Experiment gives Ge (Fd-3m) a longitudinal speed of sound of 5.5 km/s (single crystal), a transverse speed of sound of 3.2 km/s (cubic) and a Debye temperature of 378 K (diamond cubic, calorimetric, from low-temperature heat capacity). Calculations on diamond-cubic germanium with DFT (LDA) yield a longitudinal wave velocity of the polycrystalline aggregate of 5.151 km s⁻¹, a transverse acoustic velocity v_T in polycrystalline form of 3.166 km s⁻¹ and a θ_D^el of 372.0 K.
With GW (G₀W₀@PBEsol), we obtain for CuAlHfTiO6 (space group R3) a theoretical electronic band gap of 2.08 eV.
Calculations on ScAl3N4 (space group Pm-3m) with DFT-PBEsol yield a density of 4.113 g cm⁻³, a mean nearest-neighbour distance of 2.094 angstrom, a lattice parameter a of 4.188 angstrom, a mean separation ⟨d⟩ between scandium and its 6 closest neighbors of 2.094 angstrom and a mean separation ⟨d⟩ between aluminum and its 6 closest neighbors of 2.094 angstrom.
With DFT-r2SCAN, we obtain for the neutral Ge vacancy (VGe) in TlGeI3 (space group Cmcm) (30-atom host supercell) an average outward movement of the atoms coordinating the defect site of 0.144 angstrom and a maximum atomic displacement in the host lattice of 0.944 angstrom.
Calculations on Ge2Sb2Te5 (GST) (space group Cm) with DFT-r2SCAN yield a smallest interatomic separation of 2.710 angstrom.
Calculations on the neutral P vacancy (VP) (site 1 of 2) in In3P2As (space group P3m1) (24-atom host supercell) with DFT-PBEsol (remark: doubtful: the moment doesn't fit the electron count, so bands are partly filled on this k-mesh) yield a theoretical energy separation between the highest filled and lowest empty states of 0.000 eV.
Calculations on Sn2SiGeO8 (space group Immm) with DFT-PBEsol yield a compression modulus of 225 GPa.
With DFT-PBEsol, we obtain for TiCoSi (10-10) (space group P-62m) (10.3 Å thin film) a magnetic moment per atom of 0.12 μ_B/atom.
With DFT-PBEsol, we obtain for WSiC2 (11-20) (space group P6_3mc) (6.2 Å thin film) an ionization energy of 4.96 eV.
With vdW-DF-C09, we obtain for TaNbW2S8 (space group Imm2) a DOS near E_F (about ±0.4 eV) of 0.345 states/eV per atom.
As measured, ZnTe (phase not stated) has an ionisation energy of 5.76 eV (photothreshold). Calculations on the (10-10) surface of wurtzite ZnTe (space group P63mc) (14.8 Å film) with HSE06@PBE yield an ionization energy of 5.61 eV.
With DFT (LDA), we obtain for AlBP2 (space group Imm2) (remark: doubtful: it includes the strain energy of another functional's geometry) an E_f of -0.04 eV atom⁻¹.
Calculations on the (001) surface of Co (space group Fd-3m) (7.6 Å film) with DFT-PBEsol yield a magnetic moment per atom of 1.78 μ_B/atom.
With DFT-HSE06, we obtain for HgCdSeTe (11-20) (space group R3m) (6.8 Å thin film) a theoretical electronic band gap of 1.77 eV.
When the (110) surface of NiAl (Pm-3m) is measured, the work function is 4.8 eV (single crystal, (110) face). Calculations on B2 nickel monoaluminide (1 1 0) (10.1 Å thin film) with DFT (LDA) yield an E_vac − E_F of 4.86 eV.
Calculations on WMo3N4 (space group P-3m1) with MACE-MPA-0 (machine-learned potential) yield a shear modulus (VRH average) of 217.4 GPa, a Hill-averaged Young's modulus of 559.8 GPa, a C11 of 709.4 GPa, a C12 of 315.8 GPa, a C13 of 251.5 GPa and a C33 of 900.6 GPa.
Calculations on Ni4As3Bi (1 0 0) (space group Imm2) (3.7 Å thin film) with PET-OMat-S (machine-learned potential) yield a surface energy γ of 0.39 J/m².
Calculations on a free-standing 2D crystal of ZrSnS4 (space group P2/m) (2-layer stack) with DFT (LDA) yield an ionization energy of 6.71 eV.
With r2SCAN+D3(BJ), we obtain for BiSbSeTe2 (space group R3m) a hole effective mass m_h* harmonically averaged over directions of 0.142 mₑ.
Calculations on Cr3B4 (1 0 0) (space group Immm) (4.3 Å thin film) with DFT-PBEsol (remark: doubtful) yield a mean nearest-neighbour distance of 1.890 angstrom, a vertical distance between the film's topmost and bottommost nuclei of 3.110 angstrom and a smallest interatomic separation of 1.696 angstrom.
Calculations on CaMn2Ge2 (1 0 0) (space group I4/mmm) (5.9 Å thin film) with MACE-MPA-0 (machine-learned potential) yield a surface energy γ of 1.22 J/m².
With DFT-r2SCAN, we obtain for Ni2CuAl (1 1 0) (space group Pmm2) (6.2 Å thin film) (remark: doubtful: it includes the strain energy of another functional's geometry) a surface energy γ of 1.63 J/m².
Calculations on Sc2S2Se (1 0 0) (space group I-4m2) (3.8 Å thin film) with r2SCAN+D3(BJ) yield a conduction band minimum below the vacuum level of 4.29 eV.
Calculations on a Zn-for-Cu substitution (ZnCu) in CuAu-ordered copper indium sulfide (space group P-4m2) (1-in-8 replacement) with r2SCAN+rVV10 (remark: doubtful: it includes the strain energy of another functional's geometry) yield a substitution energy E_sub of 0.23 eV.